Simulation summary

crystal & symmetry & case & theory & remark & result & expt. \\
\hline
TaAu$_5$ & C2/m, no. 12 & (001) in-plane biaxial strain of +3% & HSE & - & computed band gap 0.0 eV & - \\
Li$_4$Ge$_4$As$_3$P & R3m, no. 160 & - & r²SCAN & - & density 3.974 g/cm³; mean distance to the nearest neighbour 2.560 Å; lattice constant a 7.398 Å; lattice constant c 15.18 Å; mean distance from P to its 6 nearest neighbours 2.593 Å; mean distance from As to its 6 nearest neighbours 2.646 Å & - \\
rock-salt gallium mononitride & Fm$\bar{3}$m, no. 225 & +1% [001] uniaxial strain & r²SCAN & - & density 7.349 g/cm³; mean distance to the nearest neighbour 2.106 Å; shortest distance from N to its first shell of neighbours 2.106 Å; longest distance from N to its first shell of neighbours 2.133 Å; mean transverse strain -0.314 % & unstrained GaN (P63mc): density 6.15 g/cm³ (298 K) \\
cadmium indium telluride & I4/m, no. 87 & - & PBEsol+D3(BJ) & - & volume 31 Å³ per atom & CdIn2Te4 (I-4): volume 34.10 Å³/atom (diffraction) \\
CuAu-ordered copper indium disulfide & P$\bar{4}$m2, no. 115 & (001) in-plane biaxial strain of -0.5% & r²SCAN & - & energy relative to the unstrained cell 0.262 meV/atom; mean in-plane stress, positive in tension -0.401 GPa & - \\
anti-CdI2-type dititanium monoxide & P$\bar{3}$m1, no. 164 & sheared by +1.5% between the [11$\bar{2}$0] and [1$\bar{1}$00] axes & r²SCAN & without LO-TO splitting & top optical phonon 499 cm⁻¹ & - \\
ZnSn$_3$O$_4$ & Pmm2, no. 25 & - & rVV10 & - & lowest optical phonon at the zone centre (negative if imaginary) 63.84 cm⁻¹ & - \\
Ga$_2$In$_2$N$_3$As & Cm, no. 8 & - & GGA-PBEsol & - & energy of formation 0.0 eV per atom & - \\
Ba2CuAl & R3m & - & HSE & - & lowest optical phonon at the zone centre (negative if imaginary) 52.80 cm⁻¹ & - \\
Rb2ZrF6 & Fm-3m & - & RS-DDH & - & computed smallest direct gap 12.24 eV & - \\
Hf$_3$TaPd$_2$ & P4mm, no. 99 & - & GGA-PBEsol & - & elastic constant C33 174.7 GPa; elastic constant C44 78.32 GPa; Drude plasma energy (mean over directions) 3.705 eV; Drude plasma energy (in the basal plane) 3.940 eV; Drude plasma energy (along c) 3.182 eV; resistivity times mean free path, ρλ (mean over directions) 17.13 10⁻¹⁶ Ω m² & - \\
C$_2$BrNO & P$\bar{1}$, no. 2 & P = 4.5 GPa & rVV10 & - & lowest optical phonon at the zone centre (negative if imaginary) 56.73 cm⁻¹ & - \\